formula  space group  system  expt.  method  remark  magnetic moment per atom [μB per atom]
Mn₂CsF₆  Fd-3m  -  -  PBE+U  -  1.00
Re4Se5Te3  P3m1  -  -  LDA  -  0.00
Co₅Fe₃  Pmm2  +0.75% uniaxial strain along [001]  -  PBE  -  2.10
CoNi2Cu2  R3m  at 5 GPa  -  LDA  -  0.41
La3RuAl2O9  Cmmm  -  -  PBEsol  -  0.03
CuO₂  Fd-3m  -2% biaxial strain in the (001) plane  -  PBE  -  0.33
FeCl2  C2/m  on the lattice of MnCl2  unstrained FeCl2 (R-3m): saturation moment per atom 1.467 μB (single crystal, in a saturating field, 4.2 K, saturation magnetisation above the metamagnetic transition)  rSCAN  -  0.00
VTiO₄  I-4m2  +6.75% shear strain between [110] and [001]  -  PBE  -  0.17
rutile MoO₂  -  -  -  PBEsol  -  0.61
cubic CoSrO₃  -  -2.4% biaxial strain in the (001) plane, other dimensions held  unstrained CoSrO3 (cubic perovskite, Pm-3m): saturation moment per atom 0.5 μB  HSE06  -  0.41
Al₃Ni₂La₅  Cmcm  -  -  PBE  -  0.00
Mn₂₁B₆Pb₂  Fm-3m  -  -  PBE  -  0.79
Pb2TiMnO6  P4/mmm  -  -  LDA  -  0.30
ZrCoKF₇  Cmcm  -  -  r2SCAN  -  0.30
CoTi₃Si₄  Pmmm  at 16 GPa  -  RPBE  -  0.12
SnMn₂Fe  Fm-3m  -  SnMn2Fe (alloy, P63/mmc): saturation moment per atom 1.045 μB (5 K, neutron powder diffraction)  revPBE  -  2.04
SnReS4  P3m1  at 1 GPa  -  LAK  -  0.20
thiospinel Cr₄FeCuS₈  -  -  Fe0.5Cu0.5Cr2S4 (alloy, F-43m): saturation moment per atom 0.4571 μB (4 K, SQUID magnetometry)  PBE  not the ground state  1.07
La2MnFeO6  R-3  -  -  PBE+U  not the ground state  0.10
NiFeB₂  Amm2  +2% uniaxial strain along [010], other dimensions held  -  PBEsol  -  0.26
PtNd₂O₄  Cmmm  on the lattice of Nd2NiO4  -  r2SCAN  -  0.03
SnMnCl₆  R3  +3% biaxial strain in the (0001) plane  -  HSE06  -  0.62
MnGa₂GeTe₅  P3m1  -  -  PBEsol  -  0.41
MnCd  Pm-3m  -  -  PW91  -  0.00